Computed values

antifluorite Rb2S (Fm-3m)
functional: GGA-PBEsol
average volume per atom: 37.7 Å³ per atom
experiment: volume 37.31 Å³/atom (diffraction)

LaNiGa2 (Cmmm), +2.25% biaxial strain in the (001) plane, other dimensions held
functional: DFT-LDA
mean nearest-neighbor separation: 2.624 Å
shortest center-to-vertex distance in the Ni coordination polyhedron: 2.421 Å
maximum distance from Ni to its first-shell neighbors: 2.513 Å

Ca3 Ru2 (P4<sub>1</sub>32, #213)
functional: MS2
mean density of states in a window of roughly ±0.4 eV centred on E<sub>F</sub>: 0.902 states/eV per atom

ordered Mg<sub>0.125</sub>Cd<sub>0.875</sub>O (R3m, #160)
functional: GGA-PBE
crystallographic density D<sub>x</sub>: 5.984 g/cm^3
mean nearest-neighbor separation: 2.176 Å
a-axis length: 3.569 Å
c-axis lattice parameter: 70.87 Å
average Cd-site bond length (4 nearest neighbors): 2.213 Å

Eu1 Ni5 P3 (Cmcm, #63)
functional: PBE+U
a-axis length: 3.603 Å
unit-cell edge length b: 11.72 Å
c-axis lattice parameter: 11.52 Å
experiment: a = 3.599, b = 11.737, c = 11.523 Å (single crystal, single-crystal X-ray diffraction, on the paper's own axes)

Na1 Ni1 O6 Si2 (C222, #21)
functional: r²SCAN
maximum local spin moment: 2.020 μB

TiTa2CN2 (P-3m1)
functional: PET-OMat-S (machine-learned potential)
C<sub>44</sub>: 163.8 GPa
Poisson's ratio ν<sub>H</sub> in the Hill approximation: 0.303
longitudinal wave velocity of the polycrystalline aggregate: 6.223 km/s
transverse sound velocity v<sub>t</sub> of the polycrystalline aggregate: 3.307 km/s
Θ<sub>D</sub> (elastic): 501.1 K

CdZnO2 (P-4m2), +2.4% biaxial strain in the (001) plane
functional: DFT-LDA
remark: doubtful: the gap is so narrow that the bands may be crossed or inverted
computed minimum direct band gap: 0.118 eV

BaFe2HfO6 (P4/mmm)
functional: HSE
magnetic moment: 1.00 μ_B/atom

Fe6 Ga1 Sb1 (P-6m2, #187), collinear AFM, moments changing sign from one (0001) plane to the next
functional: r²SCAN
mean density of states in a window of roughly ±0.2 eV centred on E<sub>F</sub>: 0.801 states/eV per atom
spin polarization near the Fermi level: -16.80 %
maximum local spin moment: 2.657 μB

Cd1 Ga1 In1 O4 (Imma, #74), -1.5% isotropic strain within the (100) plane
functional: HSE06@PBE
computed minimum direct band gap: 2.478 eV

S2 Sn1 Zn1 (P4/nmm, #129), under an applied pressure of 2 GPa
functional: DFT-LDA
mean density of states in a window of roughly ±0.2 eV centred on E<sub>F</sub>: 0.219 states/eV per atom

Cr2 Hf2 N5 Nb1 (R3m, #160), -3% isotropic strain within the (0001) plane
functional: GGA-PBE
magnetic moment: 0.44 μ_B/atom

La2ScAl3O9 (Cmmm)
functional: MACE-MPA-0 (machine-learned potential)
remark: without LO-TO splitting
top zone-centre optical mode: 775 cm-1

Ge2 Sn1 Te3 (P-3m1, #164), +2% isotropic strain within the (0001) plane
functional: r²SCAN
total energy per atom referenced to zero strain: 6.122 meV atom⁻¹
⟨σ<sub>∥</sub>⟩ (tension positive): 1.698 GPa

As1 Ga1
functional: GFN1-xTB (tight binding)
remark: without LO-TO splitting
top zone-centre optical mode: 212 cm-1
experiment: highest zone-centre phonon 269 cm⁻¹ (far-infrared ellipsometry)